Simulation summary

crystal	symmetry	system	functional	theoretical largest gap near E$_{F}$ [eV]	theoretical gap between the highest occupied and lowest unoccupied levels [eV]	expt.
Be$_{4}$Se$_{3}$S	P$\bar{4}$3m	Br atom occupying a S lattice site, 1 in 4	PBE+D3(BJ)	2.896	0.000	-
WMoS$_{3}$Se	P3m1	-	r2SCAN+D3(BJ)	0.717	0.717	-
CdZn$_{3}$O$_{4}$	Pm	Ag atom occupying a Zn lattice site (site 2 of 3), under -1.5% of biaxial strain in the (001) plane (on the ordered crystal's own axes), 1 in 12	r2SCAN	0.228	0.207	CdZn3O4 (alloy, P63mc): band gap 2.46 eV (film, near-band-edge luminescence)
zirconia (ZrO$_{2}$)	Pnma	-	PBEsol	4.124	4.124	ZrO2 (phase not stated): band gap 5.8 eV (gate oxide)